Computed values

Within PW91, monoclinic TaVO<sub>5</sub> (P2<sub>1</sub>/m) is found to have a calculated lowest direct band-gap energy E<sub>dir</sub> of 1.694 eV.
HfTiS4 (P3m1) was studied in GW (G0W0 from PBE), where its calculated lowest direct band-gap energy E<sub>dir</sub> equals 1.556 eV.
W2TeO9 (Cmmm) (-1.2% uniaxial strain along [100]) was studied in HSE06@PBE, where its calculated lowest direct band-gap energy E<sub>dir</sub> equals 3.103 eV.
Within HSE06+D3(BJ), alpha-quartz GeO<sub>2</sub> (P3<sub>2</sub>21) is found to have a calculated lowest direct band-gap energy E<sub>dir</sub> of 5.369 eV. Experimentally, GeO2 (P3221) has a band gap of 6.6 eV (hexagonal, quartz type).
rhombohedral ordered AlAs<sub>0.5</sub>Sb<sub>0.5</sub> (R3m) was studied in LDA, where its calculated lowest direct band-gap energy E<sub>dir</sub> equals 0.570 eV.
YScIn2N4 (Cm) was studied in HSE06, where its calculated lowest direct band-gap energy E<sub>dir</sub> equals 2.322 eV.
Within PBE+D3(BJ), a sheet of CdSnBr<sub>6</sub> (fixed ZnSnBr<sub>6</sub> cell) is found to have a calculated lowest direct band-gap energy E<sub>dir</sub> of 1.753 eV.
Within PBEsol, tetragonal ordered PbS<sub>0.5</sub>Se<sub>0.5</sub> (P4/mmm) (remark: doubtful: the gap is so narrow that the bands may be crossed or inverted) is found to have a calculated lowest direct band-gap energy E<sub>dir</sub> of 0.068 eV. As measured, PbS0.5Se0.5 (alloy, Fm-3m) has a band gap of 0.33 eV (300 K).
trigonal ordered WS<sub>0.5</sub>Se<sub>1.5</sub> (P3m1) (-0.75% [1-100] uniaxial strain) was studied in GFN1-xTB (tight binding), where its calculated lowest direct band-gap energy E<sub>dir</sub> equals 1.716 eV.
Within HSE06@PBE, a sheet of MoSTe (-1.5% in-plane biaxial strain) is found to have a calculated lowest direct band-gap energy E<sub>dir</sub> of 2.213 eV.
zinc-blende ZnS (F-43m) (+0.8% uniaxial strain along [111]) was studied in HSE06, where its calculated lowest direct band-gap energy E<sub>dir</sub> equals 3.119 eV. Measurements on unstrained ZnS (sphalerite, F-43m) find a band gap of 3.6 eV.
Within GW (G0W0 from PBEsol), GaBP2 (P3m1) (+1% biaxial strain in the (0001) plane) is found to have a calculated lowest direct band-gap energy E<sub>dir</sub> of 1.629 eV.
trigonal Se (P3<sub>2</sub>21) (+1% biaxial (0001) strain at constant perpendicular cell length) was studied in r2SCAN+D3(BJ), where its calculated lowest direct band-gap energy E<sub>dir</sub> equals 1.313 eV. Experiment gives unstrained Se (P3221) a smallest direct gap of 1.95 eV (at an unstated temperature).
Within HSEsol, In5GaAs6 (P31m) is found to have a calculated lowest direct band-gap energy E<sub>dir</sub> of 0.370 eV.
Within PBEsol0, trigonal BAlN<sub>2</sub> (P3m1) is found to have a calculated lowest direct band-gap energy E<sub>dir</sub> of 7.139 eV.
WZ AlAs (biaxially strained by -3% in the (10-10) plane) was studied in PBE, where its calculated lowest direct band-gap energy E<sub>dir</sub> equals 1.368 eV. In the lab, unstrained AlAs (F-43m) shows a smallest direct gap of 3.02 eV (300 K).
tetragonal Sr<sub>2</sub>ScTaO<sub>6</sub> (P4/mmm) (sheared by +5.4% between the [110] and [001] axes) was studied in r²SCAN, where its calculated lowest direct band-gap energy E<sub>dir</sub> equals 1.902 eV.
Within HSE06@PBE, a sheet of ZnSnBr<sub>6</sub> (fixed ZnGeBr<sub>6</sub> cell) is found to have a calculated lowest direct band-gap energy E<sub>dir</sub> of 3.187 eV.
Cd3ZnTe4 (Cm) (-1.5% biaxial strain in the (001) plane) was studied in GLLB-SC, where its calculated lowest direct band-gap energy E<sub>dir</sub> equals 1.361 eV.
Within HSE06@PBE, monoclinic In<sub>4</sub>GaAlP<sub>6</sub> (Pm) is found to have a calculated lowest direct band-gap energy E<sub>dir</sub> of 1.544 eV.
Within HSE06@PBE, M'-LuTaO<sub>4</sub> (P2/c) (biaxially strained by +3% in the (001) plane) is found to have a calculated lowest direct band-gap energy E<sub>dir</sub> of 6.359 eV.
orthorhombic HfSi<sub>2</sub>O<sub>6</sub> (C222) (-2.4% biaxial (100) strain at constant perpendicular cell length) was studied in PBE0, where its calculated lowest direct band-gap energy E<sub>dir</sub> equals 7.661 eV.
Within PBE, monoclinic Mg<sub>5</sub>HgO<sub>6</sub> (C2/m) is found to have a calculated lowest direct band-gap energy E<sub>dir</sub> of 1.964 eV.
orthorhombic ordered Sn<sub>0.5</sub>Si<sub>0.5</sub>O<sub>2</sub> (C222<sub>1</sub>) (+2.4% [100] uniaxial strain) was studied in HSE06@PBE, where its calculated lowest direct band-gap energy E<sub>dir</sub> equals 4.717 eV.